Simulation summary

V3Ba2O9 (P21, No. 4) was studied in PBE+U, where its net magnetic moment equals 0.07 μB/atom.
CoFe (R-3m) was studied in LAK, where its net magnetic moment equals 2.28 μB/atom. Experimentally, Fe0.5Co0.5 (Pm-3m) has a saturation moment per atom of 2.42 μB (magnetization).
Y2MnCoO6 (P-6m2) (-2% biaxial strain in the (11-20) plane) was studied in PBEsol (remark: not the ground state; doubtful: the cells may differ in a second way, such as a distortion that only some of them made, so their differences needn't come from the stated change), where its net magnetic moment equals 0.59 μB/atom.
Sn2FeMn5 (Amm2, No. 38) (-2.4% biaxial strain in the (010) plane) was studied in PBE, where its net magnetic moment equals 1.25 μB/atom.
orthorhombic VLaO3 (+1% biaxial strain in the (001) plane, other dimensions held) was studied in PBEsol, where its net magnetic moment equals 0.40 μB/atom.
Within PBEsol, Mn2AuZn (P4/mmm) (+1% uniaxial strain along [110]) is found to have a net magnetic moment of 0.00 μB/atom.
Within PBE+U, Ta2NiLi2O7 (Cmcm, No. 63) is found to have a net magnetic moment of 0.00 μB/atom.
V3TiO6 (R3, No. 146) (+1% biaxial strain in the (0001) plane, other dimensions held) was studied in HSEsol, where its net magnetic moment equals 0.10 μB/atom.
Within PBE, Sn2Ru3La (P6/mmm, No. 191) is found to have a net magnetic moment of 0.16 μB/atom.
Within PBEsol, MnBaSTe (Pmm2, No. 25) is found to have a net magnetic moment of 1.16 μB/atom.
MnTe2 (Pa-3, No. 205) was studied in r2SCAN, where its net magnetic moment equals 1.13 μB/atom.
L12 Pt3Mn (at 1.5 GPa) was studied in PBE, where its net magnetic moment equals 1.07 μB/atom. Experiment gives Pt3Mn (Cu3Au type, Pm-3m) at ambient pressure a saturation moment per atom of 1.03 μB (77 K).
Within r2SCAN0, ZnMnCd2Te4 (Cm, No. 8) is found to have a net magnetic moment of 0.62 μB/atom.
SnGaFe6 (P4/mmm, No. 123) was studied in PBEsol, where its net magnetic moment equals 1.68 μB/atom.
Within TPSS, C14 Laves phase NbFe2 (P63/mmc) (-3% biaxial strain in the (0001) plane) (remark: doubtful) is found to have a net magnetic moment of 0.18 μB/atom.
LaMn2Si2 (I4/mmm) was studied in WC, where its net magnetic moment equals 0.74 μB/atom. When LaMn2Si2 (I4/mmm) is measured, the saturation moment per atom is 0.616 μB (ThCr2Si2 type, powder, 4.2 K, at 20 kOe, Faraday method).